First-principles data

Q: What does PET-MAD-S 1.6 (machine-learned potential) give for Fr2NaInF6 (Fm-3m)?
A: The lowest optical phonon at the zone centre (negative if imaginary) is -29.60 cm⁻¹.

Q: What does PET-MAD-S 1.6 (machine-learned potential) give for NaK2Br3 (I4/mmm)?
A: The lowest optical phonon at the zone centre (negative if imaginary) is 34.64 cm⁻¹.

Task: estimate the hybrid DFT (HSE06) result for KRbMg3GeP4 (No. 3) (+2.4% uniaxial strain along [001]).
Answer: lowest optical phonon at the zone centre (negative if imaginary) 42.74 cm⁻¹

Q: What does DFT (r2SCAN) give for LuMoO4Br (No. 2) (-0.8% uniaxial strain along [001])?
A: The lowest optical phonon at the zone centre (negative if imaginary) is 47.48 cm⁻¹.

Q: What does PET-OMAD-S (machine-learned potential) give for V3WRu2 (No. 123)?
A: The lowest optical phonon at the zone centre (negative if imaginary) is 106.6 cm⁻¹.

Q: What does r²SCAN+D3(BJ) give for AsSeI (P3m1)?
A: The lowest optical phonon at the zone centre (negative if imaginary) is 73.15 cm⁻¹.

Q: What does DFT (r2SCAN) give for ordered ZnS0.75Te0.25 (No. 38)?
A: The lowest optical phonon at the zone centre (negative if imaginary) is 51.84 cm⁻¹.

Task: estimate the hybrid DFT (HSE06) result for Y2Ni2Te (No. 187) (+1% biaxial strain in the (0001) plane).
Answer: lowest optical phonon at the zone centre (negative if imaginary) 62.91 cm⁻¹

Task: estimate the DFT (r2SCAN) result for CdRhPdZn (F-43m) (on the lattice of MgRhPdZn).
Answer: lowest optical phonon at the zone centre (negative if imaginary) 176.2 cm⁻¹

Task: estimate the DFT (PBEsol) result for ThCr2Si2-type SrCo2Si2 (+1% biaxial strain in the (001) plane).
Answer: lowest optical phonon at the zone centre (negative if imaginary) 160.9 cm⁻¹

Task: estimate the DFT (PBEsol) result for BaSe3 (No. 113) (at 1 GPa).
Answer: lowest optical phonon at the zone centre (negative if imaginary) 61.31 cm⁻¹, mean lattice thermal conductivity at 300 K 1.411 W/(m K), lattice thermal conductivity across the c axis at 300 K 1.396 W/(m K), lattice thermal conductivity along the c axis at 300 K 1.442 W/(m K) and mean lattice thermal conductivity at 300 K with a single isotope of each element 1.423 W/(m K)
Measurements on BaSe3 (P-421m) at ambient pressure find a thermal conductivity of 1.07 W/(m K) (polycrystal, 295 K, total thermal conductivity of a semiconductor).

Q: What does WC give for AlB2-type HfB2?
A: The lowest optical phonon at the zone centre (negative if imaginary) is 446.5 cm⁻¹.

Task: estimate the PET-OMat-S (machine-learned potential) result for Be2Hg2Zn3Te7 (No. 160).
Answer: lowest optical phonon at the zone centre (negative if imaginary) 12.61 cm⁻¹

Q: What does DFT (PBEsol) give for ordered Li3As0.5Sb0.5 (No. 187)?
A: The lowest optical phonon at the zone centre (negative if imaginary) is 68.71 cm⁻¹, the mean electronic relative permittivity is 8.044 and the long-wavelength refractive index (mean over directions) is 2.836.

Task: estimate the DFT (r2SCAN) result for Zn2Al2O5 (Ima2).
Answer: lowest optical phonon at the zone centre (negative if imaginary) -90.28 cm⁻¹, mean electronic relative permittivity 3.623 and long-wavelength refractive index (mean over directions) 1.903

Q: What does MEAM (force field) give for CrMn2Ni (No. 225) (+1.2% biaxial strain in the (001) plane)?
A: The lowest optical phonon at the zone centre (negative if imaginary) is 149.3 cm⁻¹.

Task: estimate the DFT (PBEsol) result for rock-salt ScS (+1.2% uniaxial strain along [110]).
Answer: lowest optical phonon at the zone centre (negative if imaginary) 319.9 cm⁻¹

Task: estimate the hybrid DFT (HSE06) result for CuNiZn2 (No. 123).
Answer: lowest optical phonon at the zone centre (negative if imaginary) 111.2 cm⁻¹

Q: What does DFT (r2SCAN) give for ZnTe (F-43m) (+4.5% shear strain between [001] and [110])?
A: The lowest optical phonon at the zone centre (negative if imaginary) is 171.3 cm⁻¹, the mean electronic relative permittivity is 7.878 and the long-wavelength refractive index (mean over directions) is 2.807.
In the lab, unstrained ZnTe (F-43m) shows an electronic permittivity of 7.28 (300 K) and a refractive index of 3.1 (300 K, near band gap, long-wavelength side).

Task: estimate the DFT (r2SCAN) result for hexagonal Mg3BN3 (-1.5% biaxial strain in the (0001) plane).
Answer: lowest optical phonon at the zone centre (negative if imaginary) 52.79 cm⁻¹

Task: estimate the DFT (PBEsol) result for MgZnSn (No. 186).
Answer: lowest optical phonon at the zone centre (negative if imaginary) 65.56 cm⁻¹, resistivity from phonons at 300 K (in the basal plane) 22.94 μΩ cm, resistivity from phonons at 300 K (along c) 27.97 μΩ cm, electron-phonon coupling constant λ 0.507 and electrons' mean free path at 300 K 7.788 nm

Q: What does hybrid DFT (HSE06) give for NbHf2SiC4 (No. 156)?
A: The lowest optical phonon at the zone centre (negative if imaginary) is 55.74 cm⁻¹.

Task: estimate the r²SCAN+D3(BJ) result for Sr2H4SeS3 (Cm) (-2% uniaxial strain along [001]).
Answer: lowest optical phonon at the zone centre (negative if imaginary) 29.64 cm⁻¹

Q: What does DFT (PBEsol) give for Ru2Cu2Zn3Cd (No. 69)?
A: The lowest optical phonon at the zone centre (negative if imaginary) is 62.46 cm⁻¹.